Calculated properties

ordered Ga0.75Al0.25P0.5As0.5 [P3m1], uniaxial strain ∥ [1-100]: +2.4%; DFT (PBEsol) (remark: without LO-TO splitting); maximum zone-center phonon frequency (no LO-TO splitting): 412 1/cm
ordered Cd0.25Mg0.75Se0.25Te0.75 [P3m1]; AK13; ⟨ε∞⟩: 4.619; direction-averaged n(0): 2.149
SrNiAuZn2 [Cmcm]; BEEF-vdW; transverse elastic wave velocity in the polycrystal: 1.533 km s⁻¹; ΘD (elastic): 187.1 K
BSi2P [I-42d], at 12 GPa; DFT (PBEsol); atomic volume: 14 Å3/atom
scheelite-type sodium bismuth double tungstate [I-4]; DFT (r2SCAN); ΔEf: -2.2 eV per atom
wurtzite beryllium monosulfide, -0.75% equibiaxial strain in (11-20); PBEsol on HSE06 bands + SOC; one-third of the trace of the hole mobility tensor at 300 K: 200.5 cm²/(V s); hole mobility at 300 K averaged over directions in the strained plane: 230.2 cm²/(V s); hole mobility μh normal to the plane of strain at 300 K: 141.3 cm²/(V s)
Nb2InB2 [Cmmm]; r2SCAN+SOC; average DOS within approximately ±0.2 eV of the Fermi level: 0.608 states/eV per atom
β-tungsten diphosphide, +1% equibiaxial strain in (100); hybrid DFT (HSE06); computed VBM–CBM gap: 0.0 eV; vs experiment: unstrained WP2 (Cmc21): band gap 0 eV (a metal, no gap)
AgAl2AsSe2 [I-4m2]; optB88-vdW; bulk modulus: 57 GPa
Zn2HfO4 [C2/m], -0.5% equibiaxial strain in (010); DD-RSH-CAM+SOC; computed Eg^dir: 6.190 eV
Ba2HgO3 [R-3m]; DFT-LDA (remark: doubtful: it includes the strain energy of another functional's geometry); ΔEf: -2.2 eV per atom
PdRh2 [Immm]; DFT (r2SCAN); average DOS within approximately ±0.2 eV of the Fermi level: 1.714 states/eV per atom; Fermi velocity averaged over the Fermi surface: 3.193 10⁵ m/s; intraband plasma frequency ωp (isotropic average): 6.730 eV; directionally averaged resistivity–mean free path product: 4.426 10⁻¹⁶ Ω m²
Ru4As6BiP [Cm]; DFT (r2SCAN); atomic volume: 17 Å3/atom
YTiAg4 [Cmmm]; DFT (PBEsol); net spin moment: 0.1 μ_B/atom
YCo2Sn [Fm-3m]; DFT (PBEsol); net spin moment: 0.3 μ_B/atom
silver hexathiohypodiphosphate [Imm2], at the lattice parameters of Ag2AsS3; HSEsol (remark: doubtful: it relaxed to a cell whose proportions differ from the given one's by over 8%); computed VBM–CBM gap: 0.0 eV
CsTlIn2I4 [P2/m], uniaxial strain ∥ [010]: -1%; DFT (r2SCAN); ⟨ε∞⟩: 4.732; direction-averaged n(0): 2.175
TiAl2 [Cmmm], -3% biaxial strain in the (100) plane, other dimensions held; AM05; computed VBM–CBM gap: 0.0 eV
LaNi2P2 [I4/mmm], (001)-plane biaxial strain: +2%, cell clamped out of plane; DFT (PBEsol); electron-phonon resistivity at 300 K: 30 μΩ cm; vs experiment: unstrained LaNi2P2 (I4/mmm): resistivity 152 μΩ cm (polycrystal, 300 K, four-probe ac)
Cd3Se2Te [P3m1]; PBE0; atomic volume: 31 Å3/atom
zinc metatitanate [P-1], +2% equibiaxial strain in (001); DFT (r2SCAN); static εr: 23; vs experiment: unstrained ZnTiO3 (R-3): static permittivity 19 (ceramic, at 10 GHz)
Rb2NaZnF6 [Fm-3m]; DFT (r2SCAN); lattice parameter a: 8.413 Å; density: 4.164 g/cm^3; mean nearest-neighbour distance: 2.184 Å
HgAs2S4 [C2/m]; DFT (PBEsol); computed VBM–CBM gap: 1.1 eV
KN3 [P4/mmm]; SevenNet-l3i5+D3(BJ) (machine-learned potential); minimum optical phonon frequency ω_min at the Γ point (imaginary modes negative): 78.49 1/cm